Crystal, Space group, System, Method, Mean atomic volume [Å³ per atom], expt.
Sc3ZnB5, "Cmcm, #63", -, PBEsol, 10.9, -
rock salt ScAs, -, -, r²SCAN, 20.5, volume 20.39 Å³/atom (diffraction)
LiHfZrRh2CuSn2, "R3m, #160", -, r2SCAN+rVV10, 16.4, -
MgSiAs2, "C222, #21", -, r²SCAN, 23.3, -
ScNiH3, Cmcm, -, r²SCAN, 7.8, -
MgMnGe, "Pnma, #62", -, r²SCAN, 17.5, MgMnGe (P4/nmm): volume 17.14 Å³/atom (diffraction)
Ag2CdSnS4, "Pc, #7", -, r²SCAN, 24.6, -
beta-TeO3, -, -, r²SCAN, 11.5, volume 11.35 Å³/atom (diffraction)
KNaMg2H2F4, "Immm, #71", -, PBE0, 12.1, -
KZnN, "P63/mmc, #194", -, r²SCAN, 16.4, -
Cs2TlAs3P4, "Cmc21, #36", -, r2SCAN+rVV10, 31.2, -
MgBe5N4, "P2/m, #10", -, HSE06, 7.1, -
Ag2NiTeO5, "C2/m, #12", -, r2SCAN+U, 13.9, -
ZnMoO4, P-1, -, r²SCAN, 14.4, volume 14.27 Å³/atom (diffraction)
NbGe2, "I4/mmm, #139", non-spin-polarized, r²SCAN, 16.3, -
BaGaSnH, "R3m, #160", -, r²SCAN, 25.3, -